With PET-OMat-S (machine-learned potential), we obtain for WRu6 in I4/mmm (remark: without LO-TO splitting) a highest optical phonon frequency at Γ of 213 cm⁻¹.

With MACE-MPA-0 (machine-learned potential), we obtain for Pb2InPO6 in P4/mmm (remark: without LO-TO splitting) a highest optical phonon frequency at Γ of 1029 cm⁻¹.

With GFN1-xTB (tight binding), we obtain for TaW2ZrS8 in Pmm2 (remark: without LO-TO splitting) a highest optical phonon frequency at Γ of 401 cm⁻¹.

Calculations on orthorhombic Hf3NbN2 in Amm2, no. 38 with MACE-MPA-0 (machine-learned potential) (remark: without LO-TO splitting) yield a highest optical phonon frequency at Γ of 532 cm⁻¹.

Experimentally, RbBr (Fm-3m) has a highest zone-centre phonon of 88 cm⁻¹ (film, far-infrared transmission). With DFT (PBE), we obtain for rock-salt RbBr in Fm-3m (remark: without LO-TO splitting) a highest optical phonon frequency at Γ of 76 cm⁻¹.

With rigid-ion Morse (force field), we obtain for monoclinic SnSiO4 in C2/c, no. 15 (remark: without LO-TO splitting) a highest optical phonon frequency at Γ of 1058 cm⁻¹.

With PET-MAD-S 1.6 (machine-learned potential), we obtain for trigonal MgZn2PAs in P3m1, no. 156 (remark: without LO-TO splitting) a highest optical phonon frequency at Γ of 263 cm⁻¹.

With PET-OMAD-S (machine-learned potential), we obtain for rhombohedral Ga4BAs5 in R3m, no. 160 (remark: without LO-TO splitting) a highest optical phonon frequency at Γ of 619 cm⁻¹.

With DFT (PBEsol), we obtain for rhombohedral AgLiCl2 in R-3m, no. 166 (under uniaxial strain of +1% in the [0001] direction, other dimensions fixed) (remark: without LO-TO splitting) a highest optical phonon frequency at Γ of 275 cm⁻¹.

Calculations on hexagonal Mn6PbGe in P-6m2, no. 187 with SevenNet-0 (machine-learned potential) (remark: without LO-TO splitting) yield a highest optical phonon frequency at Γ of 260 cm⁻¹.

Measurements on unstrained SrTiO3 (cubic perovskite, Pm-3m) find a highest zone-centre phonon of 546.1 cm⁻¹ (single crystal, 300 K, FTIR reflectivity). Calculations on cubic SrTiO3 in Pm-3m (-2% uniaxial strain along [110]) with rigid-ion Morse (force field) (remark: without LO-TO splitting) yield a highest optical phonon frequency at Γ of 721 cm⁻¹.

With PBE+D3, we obtain for cubic SrTl in Pm-3m, no. 221 (remark: without LO-TO splitting) a highest optical phonon frequency at Γ of 85 cm⁻¹.

Calculations on orthorhombic WAl2B2 in Imm2, no. 44 with PET-OMat-S (machine-learned potential) (remark: without LO-TO splitting) yield a highest optical phonon frequency at Γ of 808 cm⁻¹.

With AM05, we obtain for rock salt TiC in Fm-3m, no. 225 (remark: without LO-TO splitting) a highest optical phonon frequency at Γ of 545 cm⁻¹.

With MACE-MPA-0 (machine-learned potential), we obtain for rhombohedral PbGe9 in R3m, no. 160 (remark: without LO-TO splitting) a highest optical phonon frequency at Γ of 263 cm⁻¹.

Experiment gives unstrained WS2 (P63/mmc) a highest zone-centre phonon of 438.3 cm⁻¹ (powder, 300 K, infrared reflectance). Calculations on hexagonal WS2 in P6_3/mmc, no. 194 (-1% (0001) biaxial strain) with DFT-LDA (remark: without LO-TO splitting) yield a highest optical phonon frequency at Γ of 447 cm⁻¹.